DFT results

Within hybrid DFT (HSE06), AlN3ScY (#8) (uniaxial strain ∥ [010]: +2%) is found to have a calculated electronic band gap of 1.42 eV. In experiments on Sb (R-3m), the volume is 29.99 Å³/atom (78 K, diffraction). Within revTPSS, rhombohedral Sb (#166) is found to have a mean atomic volume of 30.2 Å³/atom. Within DFT (PBE), BaCaO6Zr2 (#123) (P = 3 GPa) is found to have a lattice parameter along the a axis of 4.161 Å, a lattice parameter c of 8.317 Å, a crystallographic density Dx of 5.258 g/cm³, a mean NN distance of 2.236 Å, a shortest center-to-vertex distance in the O coordination polyhedron of 2.032 Å and a maximum first-shell O–neighbour separation r_max of 2.126 Å. GeO4Sn (#31) was studied in revPBE+D3, where its harmonic mean of the directional hole effective masses equals 1.510 m_0.